DFT results

rhombohedral strontium germanate (space group R$\bar{3}$) by hybrid DFT (HSE06) → volume 12.7 Å^3/atom [observed: SrGeO3 (C2/c): volume 15.91 Å³/atom (293 K, diffraction)]
orthorhombic Al$_{3}$Zr$_{2}$Sc$_{8}$Si$_{7}$ (space group Amm2) by DFT (PBE) → volume 18.9 Å^3/atom
MnWO4 (space group P2/c) by DFT (PBE) → volume 11.6 Å^3/atom [observed: volume 11.58 Å³/atom (diffraction)]
triclinic Ni$_{5}$Ca$_{2}$O$_{12}$ (space group P$\bar{1}$) by r2SCAN+U → volume 11.2 Å^3/atom
orthorhombic NbPdS$_{2}$ (space group Pmna) by r2SCAN+rVV10 → volume 18.9 Å^3/atom
triclinic TiCrO$_{3}$ (space group P$\bar{1}$) by r2SCAN+rVV10 → volume 10.0 Å^3/atom
BaLaCr2O6 (space group P4/mmm) by r2SCAN+U → volume 11.8 Å^3/atom
cubic TiFeLaSrO$_{6}$ (space group F$\bar{4}$3m) by r2SCAN+U → volume 12.1 Å^3/atom
cubic ThICl$_{3}$ (space group I2$_{1}$3) by DFT (PBE) → volume 44.0 Å^3/atom
layered perovskite Co$_{4}$Gd$_{2}$Ba$_{2}$O$_{11}$ (space group Pmmm) by DFT (r2SCAN) → volume 12.0 Å^3/atom
orthorhombic antimony trisulfide by r2SCAN+rVV10 → volume 26.2 Å^3/atom [observed: volume 24.30 Å³/atom (diffraction)]
tetragonal FeNiKF$_{6}$ (space group P4$_{2}$/mmc) by DFT (PBE) → volume 14.1 Å^3/atom
K2NaCrAs2 (space group Ibam) by DFT (r2SCAN) → volume 27.2 Å^3/atom
double perovskite CrCa$_{2}$SbO$_{6}$ by DFT (PBE) → volume 11.8 Å^3/atom
triclinic NiCu$_{4}$Si$_{2}$S$_{7}$ (space group P1) by DFT (r2SCAN) → volume 17.4 Å^3/atom [observed: NiCu4Si2S7 (C2): volume 17.69 Å³/atom (diffraction)]
orthorhombic CaCs$_{2}$Te$_{2}$ (space group Ibam) by DFT (r2SCAN) → volume 50.7 Å^3/atom
Sr3Cu2O5 (space group Immm) by DFT (r2SCAN) → volume 13.9 Å^3/atom
Cm2Mo3Si4 (space group P21/c) by DFT (r2SCAN) → volume 17.1 Å^3/atom
PdSe2 (space group C2/c) by r2SCAN+rVV10 → volume 20.4 Å^3/atom [observed: PdSe2 (Pbca): volume 21.20 Å³/atom (diffraction)]
Li2GaAlTe4 (space group I-4) by DFT (r2SCAN) → volume 30.1 Å^3/atom
orthorhombic ReCd$_{2}$O$_{4}$ (space group Imm2) by DFT (r2SCAN) → volume 13.2 Å^3/atom
Rb2CaH4 (space group I4/mmm) by DFT (r2SCAN) → volume 21.2 Å^3/atom [observed: volume 21.57 Å³/atom (diffraction)]
orthorhombic Fe$_{2}$Na$_{3}$S$_{4}$ (space group I222) by DFT (r2SCAN) → volume 24.4 Å^3/atom [observed: Fe2Na3S4 (Pnma): volume 21.00 Å³/atom (diffraction)]
tetragonal Ta$_{2}$EuRbO$_{7}$ (space group P4/mmm) by DFT (r2SCAN) → volume 15.1 Å^3/atom
rhombohedral CsGeF$_{5}$ (space group R$\bar{3}$c) by DFT (PBE) → volume 20.8 Å^3/atom
tetragonal UCdCaF$_{8}$ (space group I$\bar{4}$m2) by DFT (r2SCAN) → volume 14.9 Å^3/atom
tetragonal TaLuGe (space group I4/mmm) by DFT (r2SCAN) → volume 20.0 Å^3/atom
hexagonal NiCrAs (space group P$\bar{6}$2m), NSP calculation by DFT (r2SCAN) → volume 12.2 Å^3/atom [observed: NiCrAs (P-62m): volume 13.09 Å³/atom (diffraction)]
trigonal Ca$_{2}$Li$_{10}$O$_{7}$ (space group P$\bar{3}$m1) by DFT (r2SCAN) → volume 9.3 Å^3/atom
MoCoNi3B5 (space group Amm2), no spin by DFT (r2SCAN) → volume 8.4 Å^3/atom
B2O3 (space group P212121) by r2SCAN+rVV10 → volume 10.0 Å^3/atom [observed: B2O3 (P3121): volume 9.05 Å³/atom (diffraction)]
rhombohedral NiFe (space group R$\bar{3}$m) by DFT (r2SCAN) → volume 11.2 Å^3/atom [observed: NiFe (P4/mmm): volume 11.49 Å³/atom (diffraction)]